crystal; space group; case; lab value; functional; remark; result
Ga2AlAsSe3; Cm; -; -; r²SCAN+rVV10; -; bulk modulus B0 47 GPa
MgTiN2; I4_1/amd; -; -; HSE06; -; calculated E_gap 0.8 eV
Ti3GaAl2; P4/mmm; double counting: fixed, bands: pbesol, kelvin: 600; -; PBEsol+DMFT at 600 K with a fixed double counting, paramagnetic; -; "Eg (DMFT, paramagnetic) 0.0 eV; DMFT mass enhancement 1.33; DMFT electronic specific heat coefficient per formula unit 15.4 mJ/(mol K²); long-time μ_loc (DMFT) 0.33 μB; DMFT instantaneous local magnetic moment 1.664 μB"
MgO; Fm-3m; -; cohesive energy 1000 kJ/mol, formation enthalpy -601.6 kJ/mol; the RPA on formation and cohesion (on r²SCAN's orbitals); -; "cohesive energy E_coh from ACFDT-RPA 4.98 eV atom⁻¹; RPA energy of formation ΔEf -3.07 eV atom⁻¹"
InTaS2; P-6m2; -; -; r2SCAN; -; "theoretical density 7.13 g/cc; energy relative to competing phases -26 meV/atom; N(EF) 0.34 per eV per atom"
Sc5Te4; I4/m; -; -; the RPA on formation and cohesion (on r²SCAN's orbitals); -; "cohesive energy E_coh from ACFDT-RPA 4.23 eV atom⁻¹; RPA energy of formation ΔEf -1.06 eV atom⁻¹"
KCaAsO4; Cmcm; -; -; AFQMC on cohesion (against r²SCAN); -; ΔE_coh (AFQMC − DFT) -0.01 eV atom⁻¹
V2Ru3In; P-3m1; (0001)-oriented surface; -; r2SCAN; -; γ_surf 1.8 J m-2
ZrTi4Be5; P4/mmm; -; -; PBEsol+DMFT at 600 K with a fixed double counting, paramagnetic; -; "Eg (DMFT, paramagnetic) 0.0 eV; DMFT mass enhancement 1.16; DMFT electronic specific heat coefficient per formula unit 5.4 mJ/(mol K²); largest instantaneous local magnetic moment along one axis from DMFT 1.71 μB; largest persistent on-site moment along one axis in the paramagnetic DMFT solution 0.10 μB"
Cs2KSbBr6; Fm-3m; -; -; AFQMC on cohesion (against r²SCAN); -; ΔE_coh (AFQMC − DFT) 0.09 eV atom⁻¹
MnAl5; C2/m; -; -; r2SCAN; -; "theoretical density 3.46 g/cc; energy relative to competing phases 47 meV/atom; E_coh 3.64 eV atom⁻¹; N(EF) 0.47 per eV per atom"
chalcopyrite ZnGeP2; I-42d; -; volume 20.05 Å³/atom (diffraction); a learned potential, at 300 K with vibrations, on a structure that the potential relaxed and DFT didn't; -; finite-temperature volume V at 300 K (MLIP, vibrations included) 20.01 Å³/atom
Ca3FeRhO6; R-3c; -; -; HSE06; the magnetic order is undecided; net magnetic moment μ 0.0 μB per atom
LiNiP3O9; R3; -; -; r²SCAN+U; the magnetic order is undecided; net magnetic moment μ 0.1 μB per atom
SrAuZn2Ge; I4mm; -; -; r2SCAN; -; ΔEf -0.5 eV atom⁻¹
ZnZr6N3; P2_1/m; (100)-oriented surface; -; r2SCAN; -; WF 3.8 eV
Tl3MnO6; R-3; -; -; HSE06; -; "maximum on-site magnetic moment 4.13 μB; magnetic polarization J 0.08 T; energetic preference for ferromagnetism over the lowest-lying alternative ordering -13 meV per magnetic atom"
ZnInSbSe; R3m; -; -; r²SCAN+rVV10; -; net magnetic moment μ 0.0 μB per atom
Dy6Mn23; Fm-3m; u: 5.2, j: 0.71, double counting: fixed, bands: pbesol, kelvin: 562; -; PBEsol+DMFT at 562 K with U = 5.2 eV, J = 0.71 eV and a fixed double counting; 4f levels left out; magnetic-ion share of the DMFT DOS at the gap edge where that share is smaller (0 if gapless or if a wide band sets the gap) 0.00 %
Ni4As3SeS4; R3; -; -; r2SCAN; -; "theoretical density 5.90 g/cc; energy relative to competing phases 29 meV/atom; E_coh 3.82 eV atom⁻¹; N(EF) 0.31 per eV per atom"
BeZnSi2P4; I-4; (110)-oriented surface; -; r²SCAN+rVV10; -; γ_surf 1.2 J m-2
TiTa8; I4/mmm; (100)-oriented surface; -; r2SCAN; -; γ_surf 2.4 J m-2
LiFeMoO4Cl; P2_1/m; -; -; r²SCAN+U; -; "modulus of elasticity in shear 25 GPa; elastic modulus (E) 65 GPa"
Fe2O(PO4); C2/c; -; -; r²SCAN+U; -; net magnetic moment μ 0.0 μB per atom